Simulation summary

When unstrained HfTiO4 (Pbcn) is measured, the density is 7.21 g/cm³. Calculations on HfTiO4 in C2/m (-1.5% uniaxial strain along [010]) with DFT (PBEsol) yield a length of lattice vector a of 10.90 angstrom, a b-axis lattice constant of 3.859 angstrom, a unit-cell parameter c of 7.703 angstrom, a theoretical density of 6.361 g cm⁻³, a mean distance to the closest neighbouring atom of 1.947 angstrom and a shortest Ti–neighbor distance in the first coordination shell of 1.887 angstrom.

Experimentally, CoSO4 (Pnma) has a volume of 11.45 Å³/atom (diffraction). Calculations on alpha-cobalt sulfate (magnetic moments reversed on every other (001) plane) with DFT (r2SCAN) yield a cell volume per atom of 11.0 Å³ per atom.

With DFT (PBEsol), we obtain for WAg in R-3m a theoretical density of 15.14 g cm⁻³, a mean distance to the closest neighbouring atom of 2.756 angstrom, a length of lattice vector a of 2.756 angstrom, a unit-cell parameter c of 14.59 angstrom and a closest interatomic contact involving tungsten of 2.756 angstrom.

With HSEsol, we obtain for PbSiO3 (lead metasilicate) in Pm-3m a calculated Eg of 3.09 eV.

With MACE-MPA-0 (machine-learned potential), we obtain for Zr2V3W4Mo in Cmm2 (remark: without LO-TO splitting) a highest phonon wavenumber at q = 0 (without LO–TO splitting) of 245 cm-1.

With PBEsol+D3(BJ), we obtain for a sheet of CdGeSe3 (remark: doubtful) a work function of 6.13 eV.

With DFT (r2SCAN), we obtain for TiCrN2 in P3m1 a total magnetic moment per atom of 0.69 Bohr magnetons per atom.

With LAK, we obtain for CdMnSe2 in Cm (+1.6% equibiaxial strain in (010)) a total magnetic moment per atom of 0.00 Bohr magnetons per atom.

Experiment gives BiTaO4 (phase not stated) a density of 9.149 g/cm³ (from XRD lattice parameters). With DFT (PBE), we obtain for BiTaO4 (bismuth tantalate) in Cmmm a length of lattice vector a of 7.253 angstrom, a b-axis lattice constant of 7.393 angstrom, a unit-cell parameter c of 3.250 angstrom, a theoretical density of 8.652 g cm⁻³, a mean distance to the closest neighbouring atom of 2.056 angstrom and a closest interatomic contact involving bismuth of 2.328 angstrom.

In the lab, BN (P63/mmc) at ambient pressure shows a volume of 9.04 Å³/atom (diffraction). With r2SCAN+rVV10, we obtain for h-BN in P63/mmc (at 2 GPa) a cell volume per atom of 8.5 Å³ per atom.

Calculations on HfNb3O8 in Cmmm with DFT (PBEsol) yield an E_f of -2.84 eV/atom.

Calculations on RbAgI2 in P-3m1 (at 4 GPa) with DFT (r2SCAN) (remark: without LO-TO splitting) yield a highest phonon wavenumber at q = 0 (without LO–TO splitting) of 128 cm-1.

Measurements on TiSe2 (P-3m1) find a volume of 21.60 Å³/atom (diffraction). Calculations on 1T-titanium diselenide with DFT (LDA) yield a cell volume per atom of 19.7 Å³ per atom.

With DFT (PBE), we obtain for a two-dimensional crystal of Hf2ZrS6 (under an in-plane biaxial strain of +2%) a hole effective mass mh* harmonically averaged over directions of 0.259 m0.

As measured, GaN (F-43m) has a band gap of 3.3 eV (zincblende, 0 K). Calculations on zinc blende gallium nitride in F-43m with DFT (PBEsol) yield a calculated Eg of 1.50 eV.

With DFT (r2SCAN), we obtain for Sr2HfSnO6 in Fm-3m (at 6 GPa) a hole effective mass mh* harmonically averaged over directions of 1.161 m0.